Calculated properties

Compound & Space group & System & Functional & Remark & Result & experiment \\
\hline
Sn5SiGe6 & P31m, #157 & point defect Vac_{Sn}^{×} (site 2 of 2), 36-atom cell, from the pure elements & PBE+rVV10L & doubtful: it includes the strain energy of another functional's geometry & defect formation energy 1.32 eV & - \\
ordered W0.5Mo0.5S2 & Cm, #8 & sheet, 2 layers & LDA & - & hole mass (harmonic mean over directions) 0.899 m_e & - \\
ordered AlP0.75Sb0.25 & Amm2, #38 & point defect Sb_{Al}^{×} (next to 2 P and 2 Sb), 32-atom cell & revPBE+D3(BJ) & doubtful & net spin moment of the cell 0.385 μB; largest spin moment on one atom 0.080 μB & - \\
Ti2Pt2GeSi & R3m, #160 & (11-20) slab, 10.4 Å film & optB86b-vdW & - & ionization potential 4.44 eV & - \\
CoNiTi2O6 & R3, #146 & - & r2SCAN & not the ground state & mean electron mass 2.70 electron masses & - \\
ε-Cu3Sn & Pmmn, #59 & (100) slab, 6.4 Å film & r2SCAN+rVV10 & - & work function 4.72 eV & - \\
ZrTiN & Pmn21, #31 & (100) slab, 6.4 Å film & LDA & - & density of states within about 0.2 eV of the Fermi level 1.006 states/eV per atom & - \\
Ga5P2As2Sb & Cm, #8 & (010) slab, 6.0 Å film & LDA & - & electron affinity 5.00 eV & - \\
ordered Ge0.5Si0.5O2 & P-421m, #113 & (001) slab, 11.2 Å film & LDA & doubtful: it includes the strain energy of another functional's geometry & surface energy 2.95 J/m² & - \\
Hf3ZrO8 & P-4m2 & neutral Hf vacancy (site 1 of 2), 48-atom cell, from the pure elements & MACE-MPA-0 (machine-learned potential) & - & defect formation energy 15.99 eV & - \\
Sc2InAl2N5 & R3m, #160 & point defect Al_{In}^{×}, 40-atom cell, from the pure elements & PBEsol & - & defect formation energy -2.77 eV & - \\
NiCu & P-6m2, #187 & point defect Co_{Cu}, 12.5% Co & LDA & - & density of states within about 0.4 eV of the Fermi level 1.153 states/eV per atom; spin polarisation near the Fermi level -37.69 %; net spin moment of the cell 3.975 μB; largest spin moment on one atom 1.589 μB & - \\
TaNbN2 & P-6m2 & O substituting for N, 1 in 24 & r2SCAN & - & substitution energy -0.82 eV & - \\
Ti2N2S & Cmc21 & - & PBEsol & doubtful: it includes the strain energy of another functional's geometry & energy of formation -1.26 eV per atom & - \\
RbZnBr3 & P63/mmc, #194 & - & PBEsol & - & volume 29.5 Å³ per atom & - \\
K2MgZnF6 & Fm-3m, #225 & point defect Cu_{i}^{×}, 30-atom cell & PBEsol+U & doubtful & net spin moment of the cell 0.997 μB; largest spin moment on one atom 0.310 μB & - \\
NbWS2Se2 & P3m1, #156 & point defect Fe_{Nb}, 1 in 4 & LDA & doubtful: it includes the strain energy of another functional's geometry & substitution energy 1.39 eV & - \\
MgZn3S2Te2 & P3m1, #156 & (11-20) slab, 8.3 Å film & PET-OMAD-S+D3(BJ) (machine-learned potential) & - & surface energy 0.56 J/m² & - \\
TiTa2Ge2Si4 & C2, #5 & point defect Vac_{Si}^{×} (next to 2 Ge, 7 Si, 2 Ta and 3 Ti), 27-atom cell, from the pure elements & PET-OMAD-S (machine-learned potential) & - & defect formation energy 2.11 eV & - \\
CuZnS2 & P3m1 & (11-20) surface, 9.4 Å film & PET-MAD-S 1.6 (machine-learned potential) & - & surface energy 0.53 J/m² & - \\
InGaAlAs3 & P3m1 & (11-20) surface, 8.2 Å film & rSCAN & - & electron affinity 3.97 eV & - \\
wurtzite CdS & P63mc & - & HSE06@PBE & - & calculated band gap 1.97 eV & band gap 2.4 eV (295 K) \\
YCl3 (yttrium trichloride) & C2/m, #12 & sheet, 2 layers & HSE06@PBE & - & calculated band gap 6.42 eV & - \\
fcc metallic rhodium & - & (111) slab, 10.9 Å film & LDA & - & calculated band gap 0.00 eV & bulk Rh (Fm-3m): band gap 0 eV (a metal, no gap) \\